First-principles data

NbBaO<sub>3</sub> (P6<sub>3</sub>/mmc) by r2SCAN meta-GGA => average volume per atom 14.6 Å3/atom [measured: NbBaO3 (Pm-3m): volume 13.18 Å³/atom (diffraction)]
Zn<sub>5</sub>Au<sub>5</sub>Pd<sub>2</sub> (C2/m) by r2SCAN meta-GGA => CIE 1976 lightness 89, CIELAB a* (+ red, − green) 1, b* (CIELAB color) 19, C* (CIELAB color) 19
IrAg<sub>2</sub>Na<sub>3</sub>O<sub>6</sub> (C2/m) by r2SCAN meta-GGA => density of states at the Fermi level 0.27 per eV per atom
Ag<sub>2</sub>TbO<sub>4</sub> (C2/c) by r2SCAN meta-GGA => ΔE<sub>f</sub> -1.52 eV per atom
Sn<sub>4</sub>GaNi<sub>3</sub>Y<sub>2</sub> (P-4m2) by r2SCAN meta-GGA => V<sub>zz</sub> at the Y nucleus 4.79 ×10²¹ V/m², (V<sub>xx</sub> − V<sub>yy</sub>)/V<sub>zz</sub> at the Y site 0.18, V<sub>zz</sub> at the Ga nucleus -2.74 ×10²¹ V/m², (V<sub>xx</sub> − V<sub>yy</sub>)/V<sub>zz</sub> at the Ga site 0.00, absolute value of the nuclear quadrupole coupling constant of gallium 11.3 MHz, position of the highest-frequency peak in the gallium NQR spectrum 5.66 MHz
IrK<sub>3</sub>F<sub>7</sub> (Cm) by r2SCAN meta-GGA => total magnetic moment per atom 0.09 μ_B/atom
Li2CaTa2O7 (Pnma) by r2SCAN meta-GGA => average volume per atom 11.4 Å3/atom
Ca<sub>2</sub>Sr<sub>4</sub>Ba (C2/m) by r2SCAN meta-GGA => second-order elastic constant C<sub>11</sub> 14.7 GPa, second-order elastic constant C<sub>12</sub> 11.8 GPa, second-order elastic constant C<sub>13</sub> 8.8 GPa, second-order elastic constant C<sub>22</sub> 22.1 GPa, second-order elastic constant C<sub>23</sub> 3.1 GPa, second-order elastic constant C<sub>33</sub> 24.4 GPa
ScCo12B6 (R-3m) by r2SCAN meta-GGA => absolute value of the nuclear quadrupole coupling constant of boron 0.784 MHz, position of the highest-frequency peak in the boron NQR spectrum 0.421 MHz
MgIr7 (Fm-3m) by r2SCAN meta-GGA => second-order elastic constant C<sub>11</sub> 501 GPa, second-order elastic constant C<sub>12</sub> 234 GPa, second-order elastic constant C<sub>44</sub> 232 GPa
TaPd2Zn (P4/mmm) by r2SCAN meta-GGA => nearest-neighbour Pd–Zn distance 2.65 Å, nearest-neighbour Ta–Pd distance 2.82 Å
MgCaTl<sub>2</sub>Br<sub>6</sub> (R-3) by r2SCAN+rVV10 => ⟨V<sub>Bader</sub>⟩(Tl) 33.3 Å3, ⟨V<sub>Bader</sub>⟩(Ca) 13.4 Å3, ⟨V<sub>Bader</sub>⟩(Mg) 5.8 Å3, ⟨V<sub>Bader</sub>⟩(Br) 37.5 Å3
GaPSe<sub>2</sub>S<sub>2</sub> (P1) by r2SCAN+rVV10 => sulfur 3p occupation number per atom 4.5, centroid of the occupied S 3p PDOS (E<sub>VBM</sub> = 0) -2.81 eV
Ni<sub>5</sub>Si<sub>2</sub> (Cccm) by r2SCAN meta-GGA => density of states at the Fermi level 0.49 per eV per atom
CuPt<sub>6</sub>Sb (P4/mmm) by r2SCAN meta-GGA => ΔE<sub>f</sub> -0.16 eV per atom
C<sub>6</sub>H<sub>4</sub>O<sub>4</sub>N<sub>2</sub>·2H<sub>2</sub>O (P-1) by r2SCAN+rVV10 shifted to the HSE06 gap => long-wavelength refractive index 1.73, optical dielectric constant 2.99, index of refraction n for 589 nm light 1.77, birefringence Δn at long wavelengths 0.449, Δn(589 nm) 0.504, V<sub>d</sub> 24
AlC<sub>4</sub>N<sub>2</sub>H<sub>4</sub>Br<sub>3</sub> (C2/c) by r2SCAN+rVV10 => second-order elastic constant C<sub>11</sub> 29.2 GPa, second-order elastic constant C<sub>12</sub> 8.4 GPa, second-order elastic constant C<sub>13</sub> 20.1 GPa, second-order elastic constant C<sub>22</sub> 18.0 GPa, second-order elastic constant C<sub>23</sub> 7.4 GPa, second-order elastic constant C<sub>33</sub> 52.5 GPa
CoLaGeN (P4/nmm) by r2SCAN meta-GGA => modulus of elasticity in shear 72.7 GPa, Young's modulus E 187 GPa, ν 0.28, D<sub>calc</sub> 7.45 g/cm³, bulk modulus B 144 GPa, universal elastic anisotropy (A<sub>U</sub>) 0.07
CuAs2O6 (C2/m) by HSE06 hybrid DFT => calculated band gap 3.65 eV
Li2CrO4·2H2O (P212121) by r2SCAN meta-GGA => VB1–VB2 splitting 0.00 eV
CaLa3Ir (P-1) by r2SCAN meta-GGA => modulus of elasticity in shear 12.1 GPa, Young's modulus E 30.4 GPa, ν 0.25, D<sub>calc</sub> 5.89 g/cm³, bulk modulus B 20.4 GPa, universal elastic anisotropy (A<sub>U</sub>) 0.77
BaNiSe<sub>2</sub>O<sub>6</sub> (C2/c) by r2SCAN+U shifted to the HSE06 gap => energy at which direct absorption first reaches 1 per micrometre 3.75 eV, calculated offset of the absorption onset above the band gap 0.25 eV, energy at which direct absorption first reaches 10 per micrometre 4.06 eV, coefficient of direct absorption for 589 nm light 0.00 per μm, maximum theoretical PV efficiency for a 0.5-micrometer-thick absorber (direct absorption only) 0.4 %
CsLaHgI6 (C2) by r2SCAN+rVV10 => V<sub>zz</sub> at the Cs nucleus -1.75 ×10²¹ V/m², (V<sub>xx</sub> − V<sub>yy</sub>)/V<sub>zz</sub> at the Cs site 0.63, absolute value of the nuclear quadrupole coupling constant of cesium 0.145 MHz, position of the highest-frequency peak in the cesium NQR spectrum 0.030 MHz, V<sub>zz</sub> at the La nucleus -9.23 ×10²¹ V/m², (V<sub>xx</sub> − V<sub>yy</sub>)/V<sub>zz</sub> at the La site 0.10
ordered Ba<sub>0.5</sub>Sr<sub>0.5</sub>Br<sub>2</sub> (R-3m) by HSE06 hybrid DFT => calculated band gap 5.54 eV